r²SCAN predicts that LiAu₇O₄ (space group #12) has an E_form of -0.23 eV/atom.

GGA-PBE gives HfWTi₂O₈ (space group #47) an E_form of -2.78 eV/atom.

GGA-PBE predicts that L12 Pt₃Ga (remark: doubtful: it includes the strain energy of another functional's geometry) has an E_form of -0.41 eV/atom. Experimentally, it has a formation enthalpy of -165 kJ/mol, or -0.428 eV/atom (powder, direct synthesis calorimetry at 1373 K).

GGA-PBEsol predicts that GaVO₄ (space group #65) has an E_form of -2.13 eV/atom.

LDA gives ZrSiC₂ (space group #8) (remark: doubtful: it includes the strain energy of another functional's geometry) an E_form of -0.20 eV/atom.

LDA predicts that Sn2PbSi (space group P-4m2) has an E_form of 0.20 eV/atom.

r²SCAN predicts that ordered ZnS₀.₅Se₀.₅ (space group #115) has an E_form of -0.92 eV/atom.

LDA predicts that CdZn5P4 (space group P-42m) has an E_form of 0.08 eV/atom.

WC gives Cr₆C₅ (space group #12) an E_form of -0.09 eV/atom.

PET-OMat-S (machine-learned potential) predicts that GeBiGaS₄ (space group #119) has an E_form of -0.20 eV/atom.

SevenNet-l3i5 (machine-learned potential) predicts that Y₄PTe₃ (space group #221) has an E_form of -1.36 eV/atom.

revTPSS predicts that AlIn₅SbAs₅ (space group #6) (remark: doubtful: it includes the strain energy of another functional's geometry) has an E_form of -0.17 eV/atom.

r²SCAN gives NaAgBr₂ (space group #156) an E_form of -1.22 eV/atom.

GGA-PBEsol predicts that NbW2Ge6 (space group C222) has an E_form of -0.12 eV/atom.

GGA-PBE gives PdNi3Ge4 (space group Pm) an E_form of -0.33 eV/atom.

GGA-PBE gives Al2Sc3N5 (space group Immm) (remark: doubtful: it includes the strain energy of another functional's geometry) an E_form of -1.63 eV/atom.

GGA-PBE predicts that PbTi₂SnO₆ (space group #123) has an E_form of -2.23 eV/atom.

GGA-PBE predicts that Nd₃NiGaS₇ (space group #173) has an E_form of -1.77 eV/atom.

LDA gives Sn₃S₂Te (space group #139) an E_form of -0.38 eV/atom.

PBE+U gives BaFe2Ge2O8 (space group P-3c1) an E_form of -2.19 eV/atom.

rev-vdW-DF2 predicts that Ge₂ScGaTe₅ (space group #156) has an E_form of -0.42 eV/atom.

GGA-PBEsol predicts that GeTiO₄ (space group #65) has an E_form of -2.46 eV/atom.

r²SCAN gives ordered GaAs₀.₇₅P₀.₂₅ (space group #25) an E_form of -0.47 eV/atom.

r²SCAN predicts that CoNi2B3 (space group Cmcm) has an E_form of -0.26 eV/atom.

LDA gives ZrMoPI (space group #25) (remark: doubtful: it includes the strain energy of another functional's geometry) an E_form of -0.55 eV/atom.

GGA-PBEsol gives Mn3Fe4Ni (space group C2/m) an E_form of 0.11 eV/atom.

SevenNet-0 (machine-learned potential) predicts that NaPt₃Al (space group #191) has an E_form of -0.62 eV/atom.

GGA-PBE predicts that Bi₂FeAlO₆ (space group #123) has an E_form of -1.52 eV/atom.

PBEsol+D3(BJ)-ATM predicts that ordered HfSe₀.₇₅S₁.₂₅ (space group #8) has an E_form of -1.55 eV/atom.

r2SCAN+rVV10 gives a two-dimensional crystal of ordered ZrS₁.₅Se₀.₅ (remark: doubtful: it includes the strain energy of another functional's geometry) an E_form of -1.72 eV/atom.

GGA-PBE gives Ta₃SbO₁₀ (space group #25) (remark: doubtful: it includes the strain energy of another functional's geometry) an E_form of -2.42 eV/atom.

PBE+D3(BJ) predicts that HfCSi₂Te₈ (space group #156) has an E_form of 0.72 eV/atom.